DFT results

In the lab, SnSe2 (P-3m1) shows a volume of 25.64 Å³/atom (diffraction). SnSe$_2$ (tin(IV) selenide) (R-3m) was studied in r2SCAN+D3(BJ), where its volume equals 26.7 A^3/atom.
Mg$_4$Pt$_3$AuGa$_2$ (C2) (biaxial ε$_∥$ = +3%, (001) plane) was studied in PET-OMAD-S (machine-learned potential), where its volume equals 18.1 A^3/atom.
ScAl$_2$CNO (R-3m) (ε_[11-20] = +3%, uniaxial) was studied in DFT-PBEsol, where its volume equals 11.2 A^3/atom.
Within DFT-r2SCAN, WPt$_4$Al$_3$ (P4/mmm) is found to have a volume of 14.6 A^3/atom.
BaScSiF (P4/nmm) (biaxial ε$_∥$ = -0.75%, (100) plane) was studied in DFT-PBEsol, where its volume equals 24.0 A^3/atom.
Within DFT-PBEsol, LiZnInSe$_3$ (P1) is found to have a volume of 24.5 A^3/atom.
BaInAu$_2$Zn (I-4m2) was studied in optB86b-vdW, where its volume equals 24.5 A^3/atom.
Within r2SCAN0, K$_2$Pt$_3$Se$_4$ (Fmmm) is found to have a volume of 26.2 A^3/atom.
Ba3Ti2S7 (I4/mmm) was studied in PET-OMAD-S (machine-learned potential), where its volume equals 23.4 A^3/atom.
NbHfAl (Imma) was studied in PET-OMat-S (machine-learned potential) (remark: doubtful: it relaxed to a cell whose proportions differ from the given one's by over 8%), where its volume equals 19.4 A^3/atom.
RhIr2Al3 (P4/mmm) was studied in DFT (LDA), where its volume equals 13.1 A^3/atom.
Within DFT-PBEsol, BaPtIn3 (I4mm) is found to have a volume of 26.3 A^3/atom.
K2Na2GeO4 (C2/m) was studied in r2SCAN-L, where its volume equals 14.6 A^3/atom.
Within CHGNet 0.3.0 (machine-learned potential), SrCaLa$_4$In$_2$N$_2$ (I4/mmm) (ε_[110] = +2.4%, uniaxial) is found to have a volume of 27.4 A^3/atom.
When unstrained TiCr2 (P63/mmc) is measured, the volume is 14.05 Å³/atom (diffraction). C15 TiCr$_2$ (ε_[111] = -0.5%, uniaxial) was studied in DFT-r2SCAN, where its volume equals 13.2 A^3/atom.
Mg$_3$ZnO$_4$ (P3m1) was studied in WC, where its volume equals 12.1 A^3/atom.
CaInSiH (P3m1) was studied in DFT (LDA), where its volume equals 18.5 A^3/atom.
ZrNbV$_2$Ge$_2$ (P4mm) was studied in TM (remark: doubtful: the cell isn't fully relaxed), where its volume equals 15.9 A^3/atom.
When unstrained ZnGeP2 (I-42d) is measured, the volume is 20.05 Å³/atom (diffraction). chalcopyrite ZGP (biaxial ε$_∥$ = -0.5%, (110) plane) was studied in SevenNet-0 (machine-learned potential), where its volume equals 20.4 A^3/atom.
Within PET-OMAD-S (machine-learned potential), Ge8SnSi (Cm) is found to have a volume of 23.5 A^3/atom.
Experiment gives unstrained SiS2 (Ibam) a volume of 24.65 Å³/atom (diffraction). Within rVV10, orthorhombic silicon(IV) sulfide (ε_[100] = +1.5%, uniaxial) (remark: doubtful: it relaxed to a cell whose proportions differ from the given one's by over 8%) is found to have a volume of 24.4 A^3/atom.
Within r2SCAN+SOC, Ga$_3$PAsN (Imm2) is found to have a volume of 17.6 A^3/atom.
When Al2O3 (R-3c) is measured, the volume is 8.47 Å³/atom (diffraction). Al2O3 (Pbcn) was studied in DFT-PBEsol, where its volume equals 8.4 A^3/atom.
Cs5H3F2 (C2/m) was studied in DFT (LDA), where its volume equals 26.1 A^3/atom.